First-principles data

MoReSe2Te2 (P3m1)
functional: PET-OMat-S (machine-learned potential)
remark: doubtful: it includes the strain energy of another functional's geometry
formation energy: -0.20 eV/atom

MoSeO4 (#10), P = 7.5 GPa
functional: PBEsol
magnetic moment: 0.00 μB/atom

3C-Ag
functional: PBE+D3
mean Fermi velocity: 14.17 10⁵ m/s

intermetallic NiCuIn2 (#10)
functional: PBE
remark: doubtful: it includes the strain energy of another functional's geometry
formation energy: -0.11 eV/atom

Si3C5 (#215)
functional: PBE
remark: without LO-TO splitting
highest zone-center phonon: 882 cm-1

zinc vanadium oxide ZnV2O4 (#141)
functional: PET-OMat-S (machine-learned potential)
remark: doubtful
volume: 11.2 Å³/atom
expt.: ZnV2O4 (Fd-3m): volume = 10.62 Å³/atom (diffraction)

β-brass (CuZn) (#221)
functional: r²SCAN
volume: 12.5 Å³/atom
expt.: volume = 12.77 Å³/atom (diffraction)

GeSb2S2Te2, free-standing 2D crystal
functional: PBEsol
remark: doubtful
electron affinity: 4.99 eV

SnSi3C2Ge2 (#38), P = 1.5 GPa
functional: PBEsol
longest distance from Si to its first shell of neighbours: 2.026 Å
change in volume: -1.356 %

palladium germanide Pd3Ge2 (#187)
functional: PBEsol
formation energy: -0.34 eV/atom

silver barium nitride AgBa3N (#194)
functional: optB88-vdW
remark: doubtful
density of states within about 0.2 eV of the Fermi level: 0.737 states/eV per atom

Sn2GeSiO8 (#10)
functional: PBE
shortest distance from Si to its first shell of neighbours: 1.768 Å
longest distance from Si to its first shell of neighbours: 1.902 Å

magnesium mercury oxide MgHgO2 (#156)
functional: r²SCAN
remark: doubtful: so small a gap may close between the k-points
calculated band gap: 0.09 eV

manganese palladium oxide Mn4PdO5 (#10)
functional: PBE+U
magnetic moment: 0.00 μB/atom

Ba (I4/mmm)
functional: PBEsol+D3(BJ)
calculated band gap: 0.00 eV
expt.: Ba (phase not stated): band gap = 0 eV (metallic, no gap)

lead beryllium germanide PbBe2Ge2 (#129)
functional: PET-OMAD-S (machine-learned potential)
volume: 16.7 Å³/atom

lithium chloride LiCl (#186)
functional: SevenNet-l3i5 (machine-learned potential)
volume: 21.2 Å³/atom
expt.: LiCl (Fm-3m): volume = 17.00 Å³/atom (diffraction)

PbCaZrNbO6 (#216)
functional: PBE
density: 6.328 g/cm³
mean distance to the nearest neighbour: 2.199 Å
lattice constant a: 8.211 Å
mean distance from the Nb site to its 6 nearest neighbours: 2.013 Å

palladium niobium selenide Pd3Nb2Se8 (#55)
functional: r2SCAN+rVV10
electron effective mass: 0.60 m_e

MgGeN2 (#156), +1% (0001) biaxial strain, out-of-plane dimension fixed
functional: PET-MAD-S 1.6 (machine-learned potential)
remark: without LO-TO splitting
highest zone-center phonon: 837 cm-1

intermetallic RuNiPt2 (#123)
functional: LAK
density of states within about 0.2 eV of the Fermi level: 1.481 states/eV per atom
mean Fermi velocity: 3.128 10⁵ m/s

magnesium zinc oxide MgZn3O4 (#156)
functional: rigid-ion Morse (force field)
volume: 11.7 Å³/atom

Nb6AlP (Pm-3)
functional: PET-OMAD-S (machine-learned potential)
longitudinal speed of sound in a polycrystal: 5.555 km/s
transverse speed of sound in a polycrystal: 2.883 km/s
elastic Debye temperature: 378.7 K

β-BiF3
functional: PW91
calculated band gap: 5.05 eV